DFT results

Crystal, Symmetry, Case, measured, Method, Remark, Volume per atom [Å³/atom]
NiSn2, I4/mcm, -, -, r²SCAN, -, 19
CdCN2 (cadmium cyanamide), R-3m, -, volume = 13.10 Å³/atom (diffraction), r²SCAN, -, 13
CuAgB2S2Se2, C2, "(010) biaxial strain, ε = +1.6%", -, LDA, -, 16
MnFeZn4, P4/mmm, uniaxial strain ε = +1.6% along [100], -, HSE06, -, 15
alpha-cristobalite silicon dioxide, P4_12_12, "(110) biaxial strain, ε = +2%", unstrained SiO2 (P41212): volume = 14.35 Å³/atom (diffraction), non-SCC DFTB (tight binding), -, 14
Hf2SnSSe5, P3m1, uniaxial strain ε = +0.8% along [11-20], -, r2SCAN+D3(BJ), -, 25
Pt2Cu3, R-3m, -1.2% biaxial strain in the (0001) plane, -, HSE06, -, 13
SrAl2P2, P6_3/mmc, -, -, PET-OMAD-S (machine-learned potential), -, 22
Ni2Cu3Al3, P-62m, -, -, revTPSS, -, 12
Y2LuAlO6, R-3, "(10-10) biaxial strain, ε = +2%", -, GGA-PBEsol, -, 12
IrRh3, I4/mmm, -, -, LDA, -, 13
SnBi2Se2Te2, R3m, -, -, optB86b-vdW, -, 31
HfTaPdSi2, Cm, -, -, HSE06, -, 16
AcHgO6I, P312, -, -, SCAN+rVV10, -, 15
Gd3GaO, P-4m2, -, -, SevenNet-l3i5 (machine-learned potential), -, 21
W2IrNi, Pmm2, -, -, SevenNet-l3i5 (machine-learned potential), -, 14
Cu3As (tricopper arsenide), Pm-3m, -, Cu3As (P-3c1): volume = 13.48 Å³/atom (diffraction), r²SCAN, -, 23
β-platinum(IV) oxide, -, uniaxial strain ε = -1.5% along [001], -, WC, -, 11
K2AgSb, Cmcm, uniaxial strain ε = -1.5% along [100], unstrained K2AgSb (C2221): volume = 33.97 Å³/atom (diffraction), r²SCAN, -, 34
TiGe, P6_3/mmc, -, -, LDA, -, 16
SrAu2GaSn, I-4m2, -, -, vdW-DF2, doubtful: it relaxed to a cell whose proportions differ from the given one's by over 8%, 27
ordered CdS0.8Se0.2, R3m, at a pressure of 6 GPa, -, PET-OMat-S (machine-learned potential), -, 24
Ba2Cu2Cd2S5, C2/m, -2% uniaxial strain along [001], -, r²SCAN, -, 23
NaAgTl2S2Se2, C2, -, -, GGA-PBEsol, -, 28
CaIr2SiGe, I4mm, "(100) biaxial strain, ε = +2%", -, LDA, -, 17
PdCd, Pmma, -, PdCd (P4/mmm): volume = 16.64 Å³/atom (diffraction), vdW-DF3-opt1, -, 17
Y3LuCo4C4, I-42m, -, -, BEEF-vdW, -, 15
LiSe5S3, P1, -, -, LDA, -, 22
Ca4BiS2I, I4/mmm, -, -, HISS+SOC, -, 29
Zn2Cd3SSe4, Imm2, "(001) biaxial strain, ε = +1.5%", -, HSE06, -, 26
Ba4SbTe2I, I4/mmm, -, -, PET-OMAD-S (machine-learned potential), -, 43
LuAgSSe, R-3m, "(11-20) biaxial strain, ε = +3%", -, r²SCAN, -, 23